Simulation summary

Q: What does HSE06 give for LaInTe2 [R3m]?
A: The computed energy band gap is 1.0 eV.

Task: estimate the PBEsol result for CuHg₂AlSe₂S₂ [Fmm2, No. 42].
Answer: computed energy band gap 0.0 eV

Q: What does CAM-B3LYP give for ordered Rb₀.₅K₀.₅F [R3̄m, No. 166]?
A: The computed energy band gap is 10.9 eV.

Q: What does HISS give for AgCuHgSiS₄ [I4̄, No. 82]?
A: The computed energy band gap is 2.1 eV.

Task: estimate the PBEsol result for Ba₂Cu₂CoO₂Se₂ [I4/mmm, No. 139].
Answer: computed energy band gap 0.0 eV

Task: estimate the revPBE0 result for Zn₂Cd₂SSeTe₂ [Fmm2, No. 42].
Answer: computed energy band gap 2.1 eV

Task: estimate the r2SCAN result for intermetallic Mo₇Au [P4/mmm, No. 123].
Answer: computed energy band gap 0.0 eV

Task: estimate the r2SCAN result for LaPdGaSn [R3m].
Answer: computed energy band gap 0.0 eV

Q: What does TASK give for ordered Cd₀.₈Mg₀.₂Te [R3m, No. 160]?
A: The computed energy band gap is 2.2 eV.

Q: What does HSE06 give for ordered Sn₀.₅Ge₁.₅C [P3m1, No. 156] (+1.6% biaxial strain in the (0001) plane, other dimensions held)?
A: The computed energy band gap is 0.0 eV.

Experimentally, unstrained BiSeBr (Pnma) has an optical gap of 1.54 eV (light polarised E perpendicular to c).
Task: estimate the RS-DDH+SOC result for BiSeBr [P6₃mc, No. 186] (+2.25% biaxial strain in the (0001) plane).
Answer: computed energy band gap 1.2 eV

Task: estimate the HSE06 result for CdBeSSe [Pmn21].
Answer: computed energy band gap 3.0 eV

Experimentally, Sr2Cu2ZnO2Se2 (I4/mmm) has a band gap of 2.16 eV (powder, diffuse reflectance).
Task: estimate the LDA (VWN) result for Sr₂Cu₂ZnO₂Se₂ [I4/mmm, No. 139].
Answer: computed energy band gap 0.5 eV

Task: estimate the PBEsol result for intermetallic SrCu₄Ag [F4̄3m, No. 216] (on the lattice of SrPd4Ag).
Answer: computed energy band gap 0.0 eV

Q: What does LDA give for ordered Rb₀.₈Na₀.₂H [R3̄m, No. 166]?
A: The computed energy band gap is 2.5 eV.

Task: estimate the HSE06 result for CsPbI3 [I4/mcm].
Answer: computed energy band gap 2.1 eV

Q: What does HSE12s give for intermetallic Ba₅Ga [P4/mmm, No. 123]?
A: The computed energy band gap is 0.0 eV.

Task: estimate the DD-RSH-CAM result for Sr₂Ca₂P₂S [I4/mmm, No. 139].
Answer: computed energy band gap 1.7 eV

Q: What does HSE06+D3(BJ) give for bismuth selenide (BiSe₂) [P1̄, No. 2]?
A: The computed energy band gap is 0.9 eV.

Task: estimate the PBE0 result for In3AlSb3As [Cm].
Answer: computed energy band gap 1.3 eV

Q: What does HSE06 give for indium aluminum oxide (InAlO₃) [R3m, No. 160]?
A: The computed energy band gap is 3.9 eV.

Task: estimate the PBE0 result for KRbTiF₄Cl₂ [Cm, No. 8].
Answer: computed energy band gap 5.7 eV

Task: estimate the PBEsol+D3 result for Li4BaN2 [I41/amd].
Answer: computed energy band gap 0.7 eV

Q: What does PBEsol give for CdHg3SSeTe2 [Cm]?
A: The computed energy band gap is 0.0 eV.

Q: What does DD-RSH-CAM give for TiSiO₄ [Cmmm, No. 65] (+3% shear strain between [010] and [001])?
A: The computed energy band gap is 3.7 eV.

Task: estimate the SOGGA11 result for Sc₃Sb₂S [Immm, No. 71] (on the lattice of Sc3As2S).
Answer: computed energy band gap 0.0 eV

Q: What does PBEsol+D3(BJ) give for Mg3PI3 [Pm]?
A: The computed energy band gap is 2.3 eV.

Task: estimate the r²SCAN+D3(BJ) result for K₄Na₂PSb [P6̄m2, No. 187].
Answer: computed energy band gap 0.7 eV

Q: What does HSE06 give for AgAl3P2Te2 [P-4m2]?
A: The computed energy band gap is 1.3 eV.

Q: What does HSE06 give for intermetallic KNaBaSn [F4̄3m, No. 216]?
A: The computed energy band gap is 1.1 eV.

Q: What does r2SCAN give for La2NiP2 [I4/mmm] (+1.5% biaxial strain in the (100) plane)?
A: The computed energy band gap is 0.0 eV.

In experiments on Mg0.5Zn0.5O (alloy), the band gap is 4.5 eV (film, metastable solid solution).
Task: estimate the r2SCAN result for ordered Mg₀.₅Zn₀.₅O [P4/nmm, No. 129] (4 + 4 superlattice).
Answer: computed energy band gap 2.3 eV